Calculated properties

At the AM05 level, InGeBi [Cm] (remark: doubtful: it includes the strain energy of another functional's geometry) shows an energy of formation of 0.14 eV per atom.
According to SCAN, B2NP [Pmma] (remark: doubtful: it includes the strain energy of another functional's geometry) has an energy of formation of -0.35 eV per atom.
At the r2SCAN level, Al4CO4 [Cmc21] shows an energy of formation of -2.57 eV per atom. Experimentally, it has a formation enthalpy of -2303 kJ/mol (powder, 298.15 K, vapour pressure measurements).
At the AM05 level, Zr4Pt4SiGe3 [Pm] (remark: doubtful: it includes the strain energy of another functional's geometry) shows an energy of formation of -1.11 eV per atom.
At the LDA level, ZrRhP [Pnma] (remark: doubtful: it includes the strain energy of another functional's geometry) shows an energy of formation of -1.41 eV per atom.
At the vdW-DF-cx level, Cd<sub>2</sub>GeSe<sub>4</sub> [I-42m] (remark: doubtful: it includes the strain energy of another functional's geometry) shows an energy of formation of -0.39 eV per atom.
According to RPA@r2SCAN, TiTa<sub>3</sub>CN<sub>3</sub> [P3m1] has an energy of formation of -1.03 eV per atom.
According to r2SCAN, Cu<sub>3</sub>Ag<sub>3</sub>Sn<sub>2</sub>Bi<sub>2</sub> [Pm] has an energy of formation of 0.15 eV per atom.
According to N12, ScIn<sub>2</sub>Al<sub>2</sub>N<sub>5</sub> [R3m] (remark: doubtful: it includes the strain energy of another functional's geometry) has an energy of formation of -0.58 eV per atom.
At the r2SCAN level, ordered GaAs<sub>0.5</sub>Sb<sub>0.5</sub> [Aem2] shows an energy of formation of -0.32 eV per atom.
At the PBEsol level, Ba<sub>2</sub>IrPdO<sub>6</sub> [Fm-3m] (remark: doubtful) shows an energy of formation of -1.57 eV per atom.
At the MACE-MPA-0+D3(BJ) (machine-learned potential) level, C<sub>16</sub>H<sub>8</sub>Br<sub>2</sub>As<sub>2</sub>O<sub>2</sub> [P2<sub>1</sub>/c] (remark: doubtful: the cells may differ in a second way, such as a distortion that only some of them made, so their differences needn't come from the stated change) shows an energy of formation of -0.10 eV per atom.